DFT results

Compound & Space group & System & Method & Remark & Result & experiment \\
\hline
InTlCl6 & R-3 & - & PBEsol & - & Hill shear modulus 14.55 GPa; Young's modulus (Voigt–Reuss–Hill average) 36.56 GPa; elastic stiffness constant C$_{11}$ 39.20 GPa; elastic stiffness constant C$_{12}$ 11.08 GPa; elastic stiffness constant C$_{13}$ 19.72 GPa & - \\
tetragonal Pd$_{4}$V$_{5}$W$_{3}$ & I4mm & I4mm configuration, 67% heteroatomic pairs & TASK & - & density of states within about 0.4 eV of the Fermi energy 0.709 states/eV per atom & - \\
hexagonal CsEuTe$_{2}$ & P6$_{3}$/mmc & under uniaxial strain of +1.2% in the [0001] direction & PBEsol+SOC & - & density of states within about 0.2 eV of the Fermi energy 1.411 states/eV per atom; maximum spin magnetic moment on a single atom 6.315 μ_B; maximum on-site orbital magnetic moment (absolute value) 0.629 μ_B & - \\
Zn4S3Te & R3m & at 2 GPa & HSE06 & - & length of lattice vector a 3.928 angstrom; lattice parameter c 38.58 angstrom; mass per unit volume 4.690 g/cc; mean NN distance 2.359 angstrom; min. S–1NN distance 2.309 angstrom; longest S bond length in the first coordination shell 2.376 angstrom & - \\
K3CeSb2S8 & P21/c & - & MACE-MPA-0 (machine-learned potential) & without LO-TO splitting & maximum zone-center phonon frequency (no LO-TO splitting) 386 cm-1 & - \\
tetragonal FeW$_{4}$ & I4/m & - & r²SCAN+rVV10 & - & magnetization M 0.5 μB/atom & - \\
hexagonal AsS (arsenic monosulfide) & P6$_{3}$/mmc & - & PBEsol+D3 & doubtful: it includes the strain energy of another functional's geometry & total energy with respect to the C2/c structure 273.9 meV per atom & - \\
trigonal CrO$_{6}$RuTl & P312 & - & SevenNet-0 (machine-learned potential) & without LO-TO splitting & maximum zone-center phonon frequency (no LO-TO splitting) 559 cm-1 & - \\
tetragonal AuMnPd & I4mm & - & PBEsol & not the ground state; doubtful & lattice parameter c 8.753 angstrom & - \\
InAlPAs & P3m1 & +1.5% uniaxial strain along [1-100] & HSE06 & - & theoretical minimum direct band gap 1.540 eV; orientationally averaged effective hole mass (harmonic average) 0.242 m_0; strain energy per atom 1.688 meV per atom; σ (uniaxial, tension positive) 1.529 GPa & - \\
rhombohedral C$_{2}$CaO$_{6}$Pb & R$\bar{3}$ & - & TM & doubtful & conduction-band effective mass 1.52 m_0 & - \\
monoclinic Br$_{3}$In$_{2}$Na & C2/c & C2 configuration, 56% heteroatomic pairs & HSE06 & - & mean atomic volume 34 Å3/atom & - \\
triclinic Mo$_{2}$W & P$\bar{1}$ & - & optPBE-vdW & - & mean atomic volume 16 Å3/atom & - \\
Ba2CN2Cl2 & C2/m & - & r2SCAN & - & lowest optical-branch frequency at the BZ center (negative for an imaginary mode) 66.88 cm-1 & - \\
Cs4TaSb3N8 & P-4 & - & MACE-MPA-0 (machine-learned potential) & - & mean atomic volume 22 Å3/atom & - \\
α-tin selenide & Pnma & strained +2.4% in shear between [100] and [010] & LDA & - & orientationally averaged effective hole mass (harmonic average) 0.213 m_0; strain energy per atom 0.625 meV per atom; shear stress component 0.321 GPa & unstrained SnSe (orthorhombic, Pnma): hole mass 0.15 m_e (density-of-states) \\
cubic Li$_{2}$O$_{8}$Ti$_{3}$Zn & P2$_{1}$3 & +0.8% equibiaxial strain in (001) & PBEsol & - & mean atomic volume 10 Å3/atom & - \\
CrIn2Se2S2 & Imma & spins alternating (110) planes & r2SCAN & - & mean atomic volume 24 Å3/atom & - \\
Sc5CoGa4 & P4/mmm & -1% biaxial strain in the (001) plane & PBEsol & - & mean atomic volume 17 Å3/atom & - \\
pyrochlore Sc2Si2O7 & Fd-3m & +6.75% shear strain between [001] and [110] & rigid-ion Morse (force field) & - & strain energy per atom 3.509 meV per atom; shear stress component 2.134 GPa & - \\
hexagonal NbC (niobium carbide) & P$\bar{6}$m2 & - & MACE-MPA-0 (machine-learned potential) & - & elastic stiffness constant C$_{44}$ 48.58 GPa; Poisson's ratio from the Hill-averaged bulk and shear moduli 0.389 & NbC (Fm-3m): Poisson's ratio 0.22 (experiment of Brown et al. 1966) \\
monoclinic Hg$_{3}$I$_{3}$P & Pm & - & PET-OMAD-S (machine-learned potential) & - & E$_{form}$ -0.3 eV atom⁻¹ & - \\
Cs2AgPbBr5Cl & I4mm & - & r2SCAN & - & B$_{0}$ 26 GPa & - \\
tetragonal Ag$_{2}$Pd$_{3}$ & P4/mmm & +1% equibiaxial strain in (001) & HSEsol & - & mean atomic volume 15 Å3/atom & - \\
tetragonal MgC$_{2}$ (magnesium acetylide) & P4$_{2}$/mnm & under biaxial strain of +1.5% in the (110) plane, other dimensions fixed & r2SCAN & - & orientationally averaged effective hole mass (harmonic average) 1.493 m_0; strain energy per atom 3.476 meV per atom; average in-plane stress (tensile positive) 2.911 GPa & - \\
tetragonal Al$_{3}$Fe$_{2}$Ni & P4/mmm & - & PBEsol & - & theoretical electronic band gap 0.0 eV & - \\
NiCuAl2 & Cmme & - & HSEsol+SOC & - & density of states within about 0.2 eV of the Fermi energy 0.225 states/eV per atom & - \\
rhombohedral BiO$_{6}$Sr$_{3}$ & R$\bar{3}$ & - & r²SCAN+D3(BJ) & doubtful: it includes the strain energy of another functional's geometry & E$_{form}$ -2.2 eV atom⁻¹ & - \\
orthorhombic Cu$_{2}$NbNi$_{2}$Rh & Imm2 & - & PET-OMat-S (machine-learned potential) & - & Hill shear modulus 84.35 GPa; Young's modulus (Voigt–Reuss–Hill average) 222.0 GPa; Poisson's ratio from the Hill-averaged bulk and shear moduli 0.316; longitudinal sound speed in the polycrystalline material 5.700 km s⁻¹; polycrystalline shear wave velocity 2.958 km s⁻¹; Debye temperature Θ$_{D}$ from the average sound velocity 423.1 K & - \\
Co4Cu5Ni & P2/m & -0.8% uniaxial strain along [100] & r2SCAN & - & magnetization M 0.8 μB/atom & - \\
rhombohedral N$_{7}$Nb$_{2}$Ti$_{3}$V$_{2}$ & R3m & external pressure of 20 GPa & r2SCAN & - & density of states within about 0.4 eV of the Fermi energy 0.525 states/eV per atom & - \\
hexagonal NbS$_{6}$W$_{2}$ & P$\bar{6}$m2 & - & HSE06+D3(BJ) & doubtful: it includes the strain energy of another functional's geometry & E$_{form}$ -1.1 eV atom⁻¹ & - \\